Simulation summary

Sr$_{6}$YAl(BO$_{3}$)$_{6}$ in No. 148, $\mathrm{Co_{Y}}$ defect, in the growth limit that most favours this defect / r2SCAN with HSE06 band edges (remark: further charges may be stable) / defect formation energy at the valence band maximum (q = +1) -0.88 eV
rock-salt YbTe, HSE06-optimized structure / G0W0@HSE06 / calculated electronic band gap 2.1 eV; vs experiment: band gap 1.75 eV (upper end of a quoted experimental range)
Ba3Zr2S7 in I4/mmm, holes / HSE06 with spin–orbit coupling / thermopower S with 1e+18 carriers/cm³ at room temperature 556 uV/K / thermopower S with 1e+19 carriers/cm³ at room temperature 360 uV/K / thermopower S with 1e+20 carriers/cm³ at room temperature 179 uV/K
FeIrBr$_{6}$ in No. 163 / r2SCAN with spin–orbit coupling / MCA constant -0.028 MJ/m³ / magnetocrystalline anisotropy (MCA) -0.037 meV per magnetic atom
Cs2Zn3S4 in Ibam, holes / r2SCAN with spin–orbit coupling / maximum PF/τ at 600 K 27 ×10¹⁰ W/(m K² s) / maximum PF/τ at 900 K 36 ×10¹⁰ W/(m K² s)
monoclinic HfO$_{2}$ in No. 14, nearest-neighbor $\mathrm{Nb_{Hf}}$–$\mathrm{O_{i}}$ pair / HSE06 (remark: the host may rearrange around Nb_Hf–O_i(-3); shallow levels aren't counted) / lowest stable q -3 e
Ba$_{8}$In$_{8}$O$_{19}$ in No. 8 / r2SCAN with spin–orbit coupling (remark: The holes are so heavy that they may hop rather than move in bands, which the calculation assumes) / Seebeck coefficient S of the undoped material in its most conductive direction at 900 K -1045 uV/K / S (undoped, second-best conducting axis, 900 K) -905 uV/K / Seebeck coefficient S of the undoped material at 900 K along the principal axis of lowest conductivity -941 uV/K
IrPdPt in No. 156 / r2SCAN / electric field gradient V$_{zz}$ at Pt 1.26 ×10²¹ V/m² / asymmetry parameter of the electric field gradient at Pt 0.00